Simulation summary

[PBE] ZrGe2 (space group Cmcm): net magnetic moment = 0.00 μB per atom
[PBEsol] ScLu3O6 (space group #148): net magnetic moment = 0.00 μB per atom
[r2SCAN] NiMn3Si (space group #8): net magnetic moment = 0.66 μB per atom
[r2SCAN] Rh2Ca2Ge (space group #43): net magnetic moment = 0.00 μB per atom
[r2SCAN] Y2Lu2LaS5 (space group #139): net magnetic moment = 0.00 μB per atom
[r2SCAN] IrTbGe2 (space group #71) (remark: 4f moments left out): net magnetic moment = 0.00 μB per atom
[r2SCAN] AgKO2 (space group #47): net magnetic moment = 0.00 μB per atom
[r2SCAN] trigonal kalsilite (AlKSiO4): net magnetic moment = 0.00 μB per atom
[r2SCAN+U] VTaSr2O6 (space group #5): net magnetic moment = 0.00 μB per atom
[PBEsol] Ti5FeGe2 (space group P-4m2): net magnetic moment = 0.00 μB per atom
[PBE] sodium metaborate (space group #227): net magnetic moment = 0.00 μB per atom
[r2SCAN+rVV10] Co7O12 (space group #148): net magnetic moment = 0.16 μB per atom
[HSEsol] MgCu2SiTe4 (space group #121): net magnetic moment = 0.00 μB per atom
[HSE06] defect pyrochlore TaTlO3: net magnetic moment = 0.00 μB per atom
[r2SCAN+U] yttrium chromate(VI) (space group #5): net magnetic moment = 0.00 μB per atom
[r2SCAN] Ni2Co15Y2 (space group #12): net magnetic moment = 1.39 μB per atom
[r2SCAN] BeCrTi4Te2 (space group #140): net magnetic moment = 0.00 μB per atom
[HSE06] rock-salt cobalt(II) oxide (space group #225): net magnetic moment = 0.00 μB per atom
[r2SCAN] PtZnF6 (space group #148): net magnetic moment = 0.00 μB per atom
[r2SCAN] stannite-type copper manganese tin sulfide: net magnetic moment = 0.00 μB per atom [lab value: saturation moment per atom = 0.5875 μB (in a saturating field, 1.4 K, vibrating-sample magnetometry)]
[PBE] AlMo4B3 (space group #140): net magnetic moment = 0.00 μB per atom
[r2SCAN] YGaGe (space group P3m1): net magnetic moment = 0.00 μB per atom
[r2SCAN+rVV10] rubidium oxide (space group #14): net magnetic moment = 0.00 μB per atom
[PBE] FeTaB (space group #189): net magnetic moment = 0.06 μB per atom